With GGA-PBEsol, we obtain for RaPdCl6 (No. 166) an elastic tensor component C13 of 18.57 GPa, an elastic tensor component C33 of 69.39 GPa, an elastic tensor component C44 of 12.20 GPa, a Voigt-Reuss-Hill Poisson ratio ν_VRH of 0.313, an aggregate compressional wave velocity VP of 2.933 km s⁻¹ and a polycrystalline transverse sound velocity of 1.531 km s⁻¹. Calculations on Ba2TiSnO6 (No. 225) (at 3 GPa) with MS1 yield a calculated minimum direct energy gap of 3.425 eV. Calculations on Ti2RuRh (No. 225) with GGA-PBEsol (remark: without LO-TO splitting) yield a highest Γ-point phonon frequency of 257 cm⁻¹. With HSE, we obtain for RuPd2NiGe2 (No. 115) (ε_[001] = +0.5%, uniaxial) (remark: without LO-TO splitting) a highest Γ-point phonon frequency of 283 cm⁻¹. Calculations on InCoF6 (No. 148) with DFT-LDA (remark: doubtful: it includes the strain energy of another functional's geometry) yield an E_f of -2.24 eV per atom. With PET-OMat-S (machine-learned potential), we obtain for Si5C3Ge2 (No. 119) a volume of 14.1 A^3/atom. Calculations on In4GaPAs4 (No. 160) (+3% (0001) biaxial strain) with GGA-PBEsol yield a softest optical mode frequency at q = 0 (negative if unstable) of 33.19 cm⁻¹. Calculations on InAl2GaAsBi3 (No. 6) with GGA-PBEsol yield a softest optical mode frequency at q = 0 (negative if unstable) of 15.16 cm⁻¹. Calculations on CuAl2-type iron digermanide with AM05 yield a DOS within ~0.2 eV of EF of 0.506 states/eV per atom, a degree of spin polarisation around EF of -18.58 % and a largest local spin magnetic moment μ_spin of 1.358 μ_B. Experiment gives it an ordered moment of 1.2 μB (for Fe). With r²SCAN, we obtain for CuAgCl2 (No. 115) a reciprocal of the direction-averaged inverse hole effective mass of 1.015 m_e. Calculations on Ag2SnSTe2 (Cmc21) with PET-OMat-S (machine-learned potential) yield a volume of 30.9 A^3/atom. With GGA-PBEsol, we obtain for CsKLi2Te2 (P4mm) (remark: without LO-TO splitting) a highest Γ-point phonon frequency of 322 cm⁻¹. Calculations on Ca2PdGe (Amm2) with GGA-PBEsol yield a softest optical mode frequency at q = 0 (negative if unstable) of 88.44 cm⁻¹, a total EPC strength λ of 0.465 and an electron MFP at 300 K of 4.545 nm. With r²SCAN, we obtain for LaRhGe (I41md) a DOS within ~0.2 eV of EF of 0.535 states/eV per atom, a ħω_p (directional average) of 2.280 eV, a Drude plasma frequency for light polarized in the basal plane of 2.232 eV, a c-axis Drude plasma frequency of 2.373 eV, an orientation-averaged ρλ product of 29.28 10⁻¹⁶ Ω m² and a ρλ perpendicular to the c-axis of 26.45 10⁻¹⁶ Ω m². With PET-OMat-S (machine-learned potential), we obtain for Ta5W (No. 65) an E_f of -0.03 eV per atom. Calculations on Ba2OsBiO6 (No. 148) (ε_[1-100] = +0.75%, uniaxial) with MACE-MPA-0 (machine-learned potential) (remark: not the ground state) yield a softest optical mode frequency at q = 0 (negative if unstable) of 45.38 cm⁻¹. Calculations on Ag3SbTe4 (No. 121) with GGA-PBEsol yield an E_f of 0.03 eV per atom. Calculations on V2NbSb (Ama2) with optB88-vdW yield a DOS within ~0.2 eV of EF of 0.674 states/eV per atom. With GGA-PBEsol, we obtain for CaMgZn2Al2 (No. 164) a calculated electronic band gap of 0.00 eV. Calculations on B3PAsSb (P3m1) with r²SCAN yield a conduction-band effective mass of 0.30 m_e. With PET-MAD-S 1.6 (machine-learned potential), we obtain for Ca2PtIn (No. 123) a volume of 24.3 A^3/atom. Calculations on VReP2 (No. 164) with PET-OMat-S (machine-learned potential) yield an elastic tensor component C44 of 224.0 GPa, a Voigt-Reuss-Hill Poisson ratio ν_VRH of 0.233, an aggregate compressional wave velocity VP of 5.972 km s⁻¹, a polycrystalline transverse sound velocity of 3.524 km s⁻¹ and a Debye temperature from elastic constants of 485.6 K. Calculations on TiGaSi (No. 63) (at 9 GPa) with GGA-PBEsol (remark: without LO-TO splitting) yield a highest Γ-point phonon frequency of 434 cm⁻¹. Calculations on HfTiMoCu (No. 216) with HSE yield a volume of 16.2 A^3/atom.